{"compound": "orthorhombic VWTi2O8", "space_group": "Pmmm", "method": "PBEsol", "remark": "doubtful: differences from other cells or methods may come from unequal k-meshes, smearings or other settings", "largest local magnetic moment (spin contribution) [μB]": 0.848}
{"compound": "tetragonal Zn2Cr2SiO7", "space_group": "P-42_1m", "method": "PBE+U", "largest local magnetic moment (spin contribution) [μB]": 2.950}
{"compound": "orthorhombic V2AgO4", "space_group": "Pmma", "method": "r2SCAN", "largest local magnetic moment (spin contribution) [μB]": 1.740}
{"compound": "orthorhombic Lu2Fe2O5", "space_group": "Pbam", "method": "r2SCAN", "largest local magnetic moment (spin contribution) [μB]": 3.540}
{"compound": "trigonal CrMoN2", "space_group": "P3m1", "method": "PBEsol", "remark": "doubtful", "largest local magnetic moment (spin contribution) [μB]": 1.595}
{"compound": "MnSe", "space_group": "I-4m2", "system": "-1% biaxial strain in the (110) plane", "method": "PBE", "largest local magnetic moment (spin contribution) [μB]": 4.008, "strain energy E_s [meV/atom]": 0.658, "half-trace of the in-plane stress tensor (compression negative) [GPa]": -0.396}
{"compound": "rhombohedral Mn3SeO6", "space_group": "R3", "method": "PBEsol", "largest local magnetic moment (spin contribution) [μB]": 4.332}
{"compound": "Rb4Co2O5", "space_group": "C2/c", "method": "PBE+U", "largest local magnetic moment (spin contribution) [μB]": 2.880}
{"compound": "GdHgTl", "space_group": "P63/mmc", "method": "r2SCAN", "largest local magnetic moment (spin contribution) [μB]": 6.999}
{"compound": "Sn2HfRuO6", "space_group": "C2/m", "method": "HSEsol", "largest local magnetic moment (spin contribution) [μB]": 1.137}
{"compound": "VSe2", "system": "2D form, lattice parameters set to NbSe2 values", "method": "r2SCAN", "largest local magnetic moment (spin contribution) [μB]": 1.330}
{"compound": "crednerite (CuMnO2)", "method": "r2SCAN", "remark": "not the ground state", "largest local magnetic moment (spin contribution) [μB]": 3.754, "expt.": "ordered moment = 3.03 μB (for Mn, 4 K, neutron powder diffraction)"}
{"compound": "monoclinic Li2Mn3NbO8", "space_group": "C2/m", "method": "HSE06", "largest local magnetic moment (spin contribution) [μB]": 3.766}
{"compound": "9R-BaMnO3", "space_group": "R-3m", "method": "PBEsol", "remark": "not the ground state", "largest local magnetic moment (spin contribution) [μB]": 2.658, "relative energy E_rel (reference: P63mc structure) [meV/atom]": -17.49, "expt.": "BaMnO3 (hexagonal, P63/mmc): ordered moment = 3 μB (for Mn, 1.8 K)"}
{"compound": "TiMnCuP", "space_group": "I41/amd", "method": "PBE", "largest local magnetic moment (spin contribution) [μB]": 2.590}
{"compound": "post-perovskite NaNiF3", "method": "r2SCAN", "largest local magnetic moment (spin contribution) [μB]": 1.762, "expt.": "NaNiF3 (orthorhombic, Pnma): ordered moment = 2 μB (for Ni, 4.2 K)"}
{"compound": "cubic V2Ru3FeGa2", "space_group": "Pn-3m", "method": "PBE", "largest local magnetic moment (spin contribution) [μB]": 0.000}
{"compound": "TiGaAl2Sb4", "space_group": "P-4m2", "method": "r2SCAN", "largest local magnetic moment (spin contribution) [μB]": 0.911}
{"compound": "tetragonal Sr2MnO4", "space_group": "I4/mmm", "method": "PBEsol", "largest local magnetic moment (spin contribution) [μB]": 2.530, "expt.": "ordered moment = 2.42 μB (K2NiF4 type, for Mn, along c, neutron diffraction)"}
{"compound": "orthorhombic Sr5Rh10Ni4B10", "space_group": "Fmmm", "method": "PBE", "largest local magnetic moment (spin contribution) [μB]": 0.000}
{"compound": "cubic Ag2CoAl", "space_group": "Fm-3m", "method": "LDA", "largest local magnetic moment (spin contribution) [μB]": 0.531}
{"compound": "monoclinic Na3LuV2O8", "space_group": "P2_1/c", "method": "r2SCAN", "largest local magnetic moment (spin contribution) [μB]": 0.000}
{"compound": "rhombohedral Li2MgMn3O8", "space_group": "R-3m", "system": "-1.2% axial strain in the [0001] direction", "method": "PBEsol", "largest local magnetic moment (spin contribution) [μB]": 2.766, "strain energy E_s [meV/atom]": 0.879, "stress along the uniaxial loading direction (positive for tension) [GPa]": -2.167, "expt.": "unstrained Li2MgMn3O8 (cation-ordered cubic spinel, P4332): ordered moment = 3 μB (powder, for Mn, 1.8 K, SQUID magnetisation isotherm up to 7 T)"}
{"compound": "tetragonal ordered Ba0.8Ca0.2CrO3", "space_group": "P4/m", "method": "PBE+U", "largest local magnetic moment (spin contribution) [μB]": 2.660}